Simulation summary

Calculations on AgZrO3 [P2_1] with DFT-r2SCAN yield a formation energy per atom of -2.28 eV atom⁻¹.

Calculations on TaPd2Se4 [Pmc2_1] with r²SCAN+rVV10 yield a formation energy per atom of -0.61 eV atom⁻¹.

Calculations on LaGeO2(PO4) [P-1] (treated as non-magnetic) with r²SCAN+rVV10 yield a formation energy per atom of -2.77 eV atom⁻¹.

With r²SCAN+rVV10, we obtain for Sb2B3N3TeI [R32] a formation energy per atom of -0.89 eV atom⁻¹.

With r²SCAN+U, we obtain for ZnMo4O8 [C2] a formation energy per atom of -1.81 eV atom⁻¹.

With r²SCAN+rVV10, we obtain for gallium triiodide [P6_322] (treated as non-magnetic) a formation energy per atom of -0.42 eV atom⁻¹. Experiment gives GaI3 (P21/c) a formation enthalpy of -239 kJ/mol (at 298 K).

Calculations on CuGaAl2O5 [P3m1] with DFT-r2SCAN yield a formation energy per atom of -2.45 eV atom⁻¹.

With DFT-r2SCAN, we obtain for LiGe [R-3m] a formation energy per atom of -0.22 eV atom⁻¹.

Calculations on YBeO2F [Pnma] with DFT-r2SCAN yield a formation energy per atom of -3.36 eV atom⁻¹.

Calculations on Ga2SnO3 [P-1] with r²SCAN+rVV10 yield a formation energy per atom of -1.74 eV atom⁻¹.

Calculations on LaRhSiO5 [P2_12_12_1] (treated as non-magnetic) with DFT-r2SCAN yield a formation energy per atom of -2.61 eV atom⁻¹.

Calculations on ordered NiHf0.5Zr0.5S3 [P312] with r²SCAN+rVV10 yield a formation energy per atom of -1.20 eV atom⁻¹.

With r²SCAN+U, we obtain for CaVSiO4F [C2/c] a formation energy per atom of -3.21 eV atom⁻¹.

Calculations on Sn5Nb2O6 [P-1] (treated as non-magnetic) with r²SCAN+rVV10 yield a formation energy per atom of -1.70 eV atom⁻¹.

Calculations on NiAlSb [F-43m] with r²SCAN+rVV10 yield a formation energy per atom of -0.36 eV atom⁻¹.

With r²SCAN+rVV10, we obtain for K2TiO2S [Cmcm] a formation energy per atom of -2.40 eV atom⁻¹.

With r²SCAN+rVV10, we obtain for BiGaO2 [P2_1/c] a formation energy per atom of -1.53 eV atom⁻¹.

Calculations on CrNbF6 [I4/mmm] with r²SCAN+U yield a formation energy per atom of -3.05 eV atom⁻¹.

With r²SCAN+rVV10, we obtain for GaSb3O6 [P-1] a formation energy per atom of -1.61 eV atom⁻¹.

With r²SCAN+rVV10, we obtain for Au6AlP3 [P-1] a formation energy per atom of -0.12 eV atom⁻¹.

With r²SCAN+U+rVV10, we obtain for Fe3(PO4)(OH)6·3H2O [C2] a formation energy per atom of -1.40 eV atom⁻¹.

Calculations on RbCaScS3 [P2_1/m] with r²SCANh yield a formation energy per atom of -2.15 eV atom⁻¹.

With DFT-r2SCAN, we obtain for Co2Sn2Ge [P-3m1] a formation energy per atom of 0.03 eV atom⁻¹.

Calculations on TlFeO2 [P2_1] with r²SCAN+U yield a formation energy per atom of -1.30 eV atom⁻¹.